First-principles data

r²SCAN predicts that La2Ir3Al9 (Cmcm) has a volume of 17 Å³/atom.
vdW-DF3-opt2 gives CdK2I2F2 (I4/mmm) a volume of 26 Å³/atom.
PBE gives C15 HfZn2 (Fd-3m) a volume of 17 Å³/atom. As measured, HfZn2 (Fd-3m) has a volume of 16.34 Å³/atom (diffraction).
r2SCAN+rVV10 predicts that Ta2SrBaO7 (Immm) has a volume of 14 Å³/atom. When it is measured, the volume is 14.35 Å³/atom (diffraction).
PBEsol gives NiLa4N4 (I4/mmm) a volume of 17 Å³/atom.
PBEsol gives Zr4C3S (R-3m) a volume of 14 Å³/atom.
r²SCAN gives Pt2SrRbAs2 (P-3m1) a volume of 26 Å³/atom.
r²SCAN gives IrMgH2 (P4/mmm) a volume of 9 Å³/atom.